Simulation summary

[GAM] germanium carbide (space group P-6m2): calculated VBM–CBM gap = 0.00 eV
[PET-OMat-S (machine-learned potential)] Cu2CdSiSSe3 (space group Cm): cell volume per atom = 22.1 Å³ per atom
[DFT-r2SCAN] CdPb2S4Sn (space group C2/m): S-wave velocity of the polycrystalline material = 2.005 km s⁻¹, Debye temperature (elastic) = 229.8 K
[WC] NaLi3PtO4 (space group P1) (remark: doubtful: it includes the strain energy of another functional's geometry): total energy with respect to the Cm configuration with 58% unlike-atom pairs = 67.05 meV per atom
[DFT-PBEsol] ordered Mg0.5Hg0.5S0.75Te0.25 (space group R3m): E_form = -0.61 eV/atom
[r2SCANh] barium sulfide (space group P6_3/mmc): cell volume per atom = 32.5 Å³ per atom; vs lab value: BaS (Fm-3m): volume = 32.58 Å³/atom (diffraction)
[vdW-DF2] C15H15N3O2 (space group P-1), at 1 GPa: cell volume per atom = 8.9 Å³ per atom; vs lab value: C15H15N3O2 (P-1) at ambient pressure: volume = 9.46 Å³/atom (120 K, diffraction)
[r2SCAN+rVV10] Pt3S8Sn (space group C2/m), -2.4% biaxial strain in the (100) plane: d_max from Pt to its first coordination shell = 2.388 Å, out-of-plane strain normal to (100) = 3.998 %
[DFT-PBEsol] In5MgO8 (space group F-43m): E_form = -1.75 eV/atom
[r2SCAN+D3(BJ)] C7H7ClO4 (space group P-1), at 0.5 GPa: cell volume per atom = 9.6 Å³ per atom; vs lab value: C7H7ClO4 (P-1) at ambient pressure: volume = 10.36 Å³/atom (120 K, diffraction)
[DFT-HSE06] M-Nb2O5 (space group I4/mmm), +2% uniaxial strain along [110], other dimensions held: conduction-band effective mass = 0.58 mₑ; vs lab value: Nb2O5 (α): electron mass = 4 m_e (oxygen-deficient, n-type, Seebeck effect)
[LAK] PPd5Sn (space group P4/mmm): E_form = -0.47 eV/atom
[HSEsol+SOC] AuBa2Pt3Sn4 (space group P-4m2): density of electronic states g(E) within roughly 0.2 eV on either side of the Fermi level = 0.391 states/eV per atom
[GAM] Hg3SSe5Zn3 (space group P3m1), +1.2% biaxial strain in the (0001) plane: cell volume per atom = 28.5 Å³ per atom
[DFT-PBEsol] Al2Ca3Ga4 (space group C2/m): density of electronic states g(E) within roughly 0.2 eV on either side of the Fermi level = 0.385 states/eV per atom
[DFT-PBEsol] MoNb2V3 (space group R-3m), -1% biaxial strain in the (0001) plane (remark: doubtful: the average over energy may be far from the value at the Fermi level itself, and can even change the other way): density of electronic states g(E) within roughly 0.2 eV on either side of the Fermi level = 0.780 states/eV per atom